Calculated properties

Formula; Symmetry; Case; experiment; Theory; Computed E_gap [eV]
Ru3Pt5(110) slab; P4/mmm; 9.6 Å thick layer; -; HSE06; 0.00
NbRhAu; I4mm; (110) surface, 4.7 Å film; -; r2SCAN+SOC; 0.00
CsO3Br; R3m; -; -; r2SCAN+D4; 4.54
TiV2N(100) slab; P4/nmm; 4.5 Å thick layer; -; r2SCAN+D3(BJ)-ATM; 0.00
Hf2C(11-20) slab; R-3m; 4.9 Å thick layer; -; WC; 0.00
Zn2SnGeAs4(100) slab; I-4; 5.7 Å thick layer; -; HSEsol; 0.46
TiWB2(010) slab; Pmc21; 9.0 Å thick layer; -; HISS; 0.00
UAsS(100) slab; P4/nmm; 3.8 Å thick layer; bulk UAsS (P4/nmm): band gap = 0 eV (a metal, no gap); HISS; 0.00